Computed values

Ag2ZnSnS4 (space group I-4)
functional: r2SCAN+rVV10
V/N: 22.6 Å^3/atom

T2-MgAl2C2 (space group P-3m1)
functional: DFT-PBEsol
V/N: 11.4 Å^3/atom
measured: volume = 11.49 Å³/atom (298 K, diffraction)

VMo (space group Pm-3m)
functional: DFT-r2SCAN
V/N: 14.3 Å^3/atom

Pt7IrO15F (space group R3)
functional: HSEsol
V/N: 9.6 Å^3/atom

Nb3WSe8 (space group Cm)
functional: r2SCAN+rVV10
V/N: 21.9 Å^3/atom

K6Cu3MnTa2Se4S8 (space group Fddd)
functional: r2SCANh
V/N: 26.9 Å^3/atom

ZnAl2SiN4 (space group I-42m)
functional: DFT-r2SCAN
V/N: 10.3 Å^3/atom

LiB4N4 (space group C2/m)
functional: r2SCAN+rVV10
V/N: 9.1 Å^3/atom

vanadium diantimonide (space group I4/mcm)
functional: DFT-r2SCAN
V/N: 21.5 Å^3/atom
measured: volume = 20.18 Å³/atom (293 K, diffraction)

Ra3BiI3 (space group Pm-3m)
functional: r2SCAN+rVV10
V/N: 53.7 Å^3/atom

LiBa2AgTe2F2 (space group P-4m2)
functional: DFT-HSE06
V/N: 25.0 Å^3/atom

calcium chromate (space group I4_1/amd)
functional: r2SCAN+rVV10
V/N: 13.4 Å^3/atom
measured: volume = 13.89 Å³/atom (diffraction)